First-principles data

When unstrained ZnSiO3 (C2/c) is measured, the volume is 11.05 Å³/atom (diffraction). According to rigid-ion Morse (force field), orthorhombic zinc metasilicate (space group No. 44) (-1.2% uniaxial strain along [100]) has a V/N of 9 A^3/atom.
According to PW91, tetragonal tungsten trisulfide (space group No. 130) (remark: doubtful: it includes the strain energy of another functional's geometry) has an energy difference ΔE with respect to the P6/mmm phase of -266.4 meV atom⁻¹.
According to MACE-MPA-0 (machine-learned potential), TiHf2NbSe8 (space group Cmm2) has a ΔH_f of -1.0 eV per atom.
According to BLYP, rhombohedral Sc2LaAlO6 (space group No. 146) (remark: doubtful: it includes the strain energy of another functional's geometry) has a ΔH_f of -3.4 eV per atom.
According to DFT (PBE), Ti2PtNiSi4 (space group Pm) (-1.6% biaxial strain in the (001) plane) has a V/N of 15 A^3/atom.
At the DFT (PBEsol) level, orthorhombic AuIn (space group No. 65) (at 6 GPa) shows a V/N of 19 A^3/atom.
According to rev-vdW-DF2, trigonal TiSi2C2Sn (space group No. 156) has a magnetization M of 0.0 μB per atom.
At the GW (G0W0@PBE) level, tetragonal NaBrF (space group No. 139) (at 4.5 GPa) shows a calculated band-gap energy of 3.1 eV.
According to r2SCAN+rVV10, trigonal hafnium ditelluride (space group No. 164) has a mean density of states in a window of roughly ±0.2 eV centred on E_F of 0.142 states/eV per atom.
At the WC level, a 2D form of ordered InCl0.5Br0.5 (+1% biaxial strain in its plane) shows an electron effective mass m* of 0.34 m_0.
At the LAK level, Au (space group Im-3m) shows a mean density of states in a window of roughly ±0.2 eV centred on E_F of 0.270 states/eV per atom and a mean carrier speed at the Fermi energy of 14.90 10⁵ m/s.
At the DFT (PBE) level, monoclinic ordered NaTa0.5Nb0.5O3 (space group No. 15) shows a crystal density of 4.937 g/cm³, a mean nearest-neighbour (NN) spacing of 2.052 Å, a unit cell dimension a of 5.207 Å, a unit-cell parameter b of 9.726 Å, a lattice parameter c of 11.28 Å and an interaxial angle β in the conventional cell of 101.6 deg.
As measured, MnBi (P63/mmc) has an ordered moment of 3.9 μB (for Mn, at 5 K, by neutron diffraction, on a single crystal). At the revTPSS level, MnBi (space group P63/mmc) (-2.25% biaxial strain in the (11-20) plane, other dimensions held) shows a mean density of states in a window of roughly ±0.2 eV centred on E_F of 0.519 states/eV per atom, a mean carrier speed at the Fermi energy of 5.134 10⁵ m/s, a degree of spin polarisation around E_F of -2.07 % and a highest spin moment of any atom of 3.287 μB.
At the SevenNet-0 (machine-learned potential) level, a 2D form of ordered InSe0.5S0.5 (-1% biaxial strain in its plane) (remark: without LO-TO splitting) shows a highest phonon wavenumber at q = 0 (without LO–TO splitting) of 274 cm^-1.
At the DFT (PBE) level, orthorhombic CoNiSi2 (space group No. 31) (-1.5% biaxial strain in the (100) plane, other dimensions held) (remark: doubtful) shows a total energy per atom referenced to zero strain of 7.057 meV atom⁻¹.
According to PBE+D3(BJ), rhombohedral ordered Al0.6Ga0.4P0.8As0.2 (space group No. 160) has a hole eff. mass (directional harmonic avg.) of 0.257 m_0.
According to DFT (PBE), monoclinic Cd3SeTe2 (space group No. 8) has an electron effective mass m* of 0.06 m_0.
At the PBE+D3(BJ) level, trigonal HfSSe (space group No. 156) (-1% biaxial strain in the (0001) plane) shows an out-of-plane strain ε_⊥ for the (0001) orientation of 0.377 %.
At the DFT (PBE) level, HfSi3O8 (space group Fmm2) (at 3 GPa) shows a V/N of 20 A^3/atom.
According to PBE+U, hexagonal Ba3Co2MoO9 (space group No. 194) has a highest spin moment of any atom of 0.000 μB.
At the MACE-MPA-0 (machine-learned potential) level, NbWO4 (space group P21/c) (at 4 GPa) shows a V/N of 11 A^3/atom.
According to non-SCC DFTB (tight binding), beta-quartz silica (-0.5% biaxial strain in the (0001) plane) has a total energy per atom referenced to zero strain of 0.279 meV atom⁻¹ and a ⟨σ_∥⟩ (tension positive) of -0.688 GPa.
In the lab, LiBeSb (P63mc) shows a = 4.154, c = 6.739 Å (diffraction). At the DFT (PBEsol) level, hexagonal LiBeSb (space group No. 186) shows a crystal density of 4.600 g/cm³, a mean nearest-neighbour (NN) spacing of 2.538 Å, a unit cell dimension a of 4.138 Å, a lattice parameter c of 6.705 Å and a mean Be-site bond distance (CN = 7) of 2.554 Å.
At the PET-OMAD-S (machine-learned potential) level, VMoS5 (space group I4mm) (at 4 GPa) shows a V/N of 27 A^3/atom.
According to HSE06@PBE, MgCd2ZnO4 (space group Pm) has a calculated smallest direct gap of 1.898 eV.
As measured, NaMnAs (P4/nmm) has a volume of 20.87 Å³/atom (diffraction). At the PET-OMat-S (machine-learned potential) level, tetragonal NaMnAs (space group No. 129) shows a V/N of 19 A^3/atom.
According to r2SCAN+rVV10, monoclinic Cd3S2Se (space group No. 5) (remark: doubtful) has a V/N of 21 A^3/atom.
In experiments on CdS (F-43m), the volume is 24.81 Å³/atom (diffraction). According to DFT (PBE), CdS (space group P63mc) has a V/N of 26 A^3/atom.
According to PET-OMAD-S (machine-learned potential), cubic cuprous oxide (space group No. 224) (+1.2% biaxial strain in the (111) plane) has a lowest zone-center optical phonon frequency (negative if imaginary) of 25.07 cm^-1.
According to HSE06 hybrid DFT, In4GeO8 (space group C2/m) has a calculated smallest direct gap of 2.941 eV.
According to DFT (PBEsol), rhombohedral Cu3TeS3Cl (space group No. 160) (+3% shear strain between [1-100] and [11-20]) (remark: doubtful) has a hole eff. mass (directional harmonic avg.) of 0.835 m_0.
At the r2SCAN meta-GGA level, orthorhombic ordered In0.75Al0.125Ga0.125Se (space group No. 38) (on the lattice of In6AlGaTe8) (remark: doubtful) shows an electron effective mass m* of 0.46 m_0.